With r²SCAN, we obtain for NaPt₂B₂ (Fddd) a computed bandgap of 0.00 eV.
With HSE06, we obtain for Sr₂AlOsO₆ (Fm-3m) a net magnetization of 0.00 T.
Calculations on MgAl₂S₄ (Pmn2₁) with r²SCAN yield a computed direct band gap of 3.72 eV. In experiments on MgAl2S4 (Pnma), the band gap is 4.14 eV (single crystal, 300 K, optical energy gap).
Calculations on KMn₆O₁₂ (P-1) with r2SCAN+U yield a density ρ of 3.29 g/cm3 and a decomposition energy ΔEd (compound minus competing phases) of 64 meV/atom.
With r²SCAN, we obtain for Ba₂LaSb₄ (R-3m) a ΔEf of -1.06 eV per atom.
Calculations on TlLu₂SCl₅ (P2/c) (nonmagnetic calculation) with PBE yield a computed direct band gap of 3.90 eV.
With r2SCAN+U, we obtain for Ca₂CoTaO₆ (P2₁/m) an atomic volume of 11.6 Å3/atom.
With r2SCAN+rVV10, we obtain for AcAlCl6 (C2) a decomposition energy ΔEd (compound minus competing phases) of 66 meV/atom.
With HSE06, we obtain for LaMg3Sb3 (P63/mmc) a computed direct band gap of 1.65 eV.
Calculations on PbF₂ (P-62m) with r2SCAN+rVV10 yield a net magnetic moment μ of 0.00 μB/atom.
With r²SCAN, we obtain for TiCr2 (Fd-3m) a density ρ of 6.35 g/cm3, a decomposition energy ΔEd (compound minus competing phases) of 82 meV/atom, an E_coh per atom of 3.80 eV per atom and a density of states at the Fermi level of 0.46 per eV per atom.
With HSE06, we obtain for Li2BaGe (Pmmn) a computed bandgap of 0.00 eV.
With HSE06, we obtain for Ba₂SnB₂S₆ (P-3) a computed direct band gap of 1.81 eV.
With r2SCAN+rVV10, we obtain for CsNbCl6 (F-43m) a ΔEf of -1.83 eV per atom.
With r²SCAN, we obtain for CsYZnTe₃ (Cmcm) a density ρ of 5.02 g/cm3, a decomposition energy ΔEd (compound minus competing phases) of -22 meV/atom and an E_coh per atom of 3.50 eV per atom. As measured, it has a density of 5.229 g/cm³ (orthorhombic, 153 K, calculated from X-ray cell).
Calculations on PtSeS (P3m1) with HSE06 yield a computed direct band gap of 1.17 eV.
Calculations on Tl₂FeVS₄ (P4₂22) with r²SCAN yield a density ρ of 5.46 g/cm3, a decomposition energy ΔEd (compound minus competing phases) of 14 meV/atom and an E_coh per atom of 3.92 eV per atom.
With r2SCAN+D4, we obtain for P₂NH₃I₄ (P1) a net magnetic moment μ of 0.00 μB/atom.
With r²SCAN, we obtain for chalcopyrite ZnGeN₂ an atomic volume of 11.3 Å3/atom. In experiments on ZnGeN2 (Pna21), the volume is 11.40 Å³/atom (diffraction).
Calculations on MnFeBr₄ (R-3m) with r2SCAN+U+rVV10 yield an atomic volume of 26.2 Å3/atom.
Calculations on LiMgVO₄ (Cmcm) with r²SCAN yield a density ρ of 3.24 g/cm3 and an E_coh per atom of 5.50 eV per atom.
Calculations on ordered Ga₀.₂₅Al₀.₇₅N (Pmn2₁) with HSE06 yield a ΔEf of -1.27 eV per atom.
Calculations on Li₂CuN (Cmcm) with r2SCAN+rVV10 yield a density ρ of 3.64 g/cm3, a decomposition energy ΔEd (compound minus competing phases) of 20 meV/atom and an E_coh per atom of 3.40 eV per atom.
Calculations on rhombohedral NdOF (R-3m) with PBE yield an incompressibility of 118 GPa.
Calculations on K₃SbO₄ (I-42m) with PBE yield a density ρ of 2.76 g/cm3 and an E_coh per atom of 3.78 eV per atom.
Calculations on Na₄BeP₂ (R-3m) with r²SCAN yield an atomic volume of 23.3 Å3/atom.
With r²SCAN, we obtain for Tl₄MoO₅ (P31c) a density ρ of 6.39 g/cm3 and an E_coh per atom of 4.13 eV per atom.
With PBE, we obtain for RbMnO₂ (Pnma) a density ρ of 4.03 g/cm3 and an E_coh per atom of 4.30 eV per atom.
Calculations on CuZn₂GaSe₄ (P222₁) with r2SCANh yield a ΔEf of -0.77 eV per atom.
With r²SCAN, we obtain for Pd5PtCu2 (P4/nmm) (remark: the magnetic order is undecided) a net magnetic moment μ of 0.14 μB/atom.
Calculations on K₂TeCl₆ (P2₁/c) with HSEsol yield a ΔEf of -1.34 eV per atom.
Calculations on CsTlOF₂ (Cmcm) with HSE06 yield a ΔEf of -1.77 eV per atom.